GaAl4As5 (Cm) / r²SCAN+D4 (remark: doubtful: it includes the strain energy of another functional's geometry) / enthalpy of formation -0.58 eV per atom
marcasite-type FeSe2 (Pnnm) / SevenNet-l3i5 (machine-learned potential) / enthalpy of formation -0.38 eV per atom; vs experiment: formation enthalpy = -109 kJ/mol, or -0.376 eV per atom (give or take 0.052, at 298 K)
trigonal Ge3C (P3m1) / DFT-PBE / enthalpy of formation 0.57 eV per atom
α-TiBr3 / MACE-MPA-0 (machine-learned potential) (remark: doubtful: it includes the strain energy of another functional's geometry) / enthalpy of formation -1.38 eV per atom; vs experiment: formation enthalpy = -551.9 kJ/mol, or -1.43 eV/atom (trigonal, 298 K)
K2Se3 (Cmc21) / PBE+D4 (remark: doubtful: it includes the strain energy of another functional's geometry) / enthalpy of formation -0.74 eV per atom
orthorhombic ordered NiGe0.5Si0.5 (Pmn2_1) / DFT-PBE / enthalpy of formation -0.40 eV per atom
tetragonal LiSbSe2 (I4_1/amd) / DFT-PBEsol / enthalpy of formation -0.66 eV per atom
alpha-MoB2 (P6/mmm) / r²SCAN+rVV10 (remark: doubtful: it includes the strain energy of another functional's geometry) / enthalpy of formation -0.28 eV per atom; vs experiment: formation enthalpy = -96.2 kJ/mol (hexagonal, 298 K)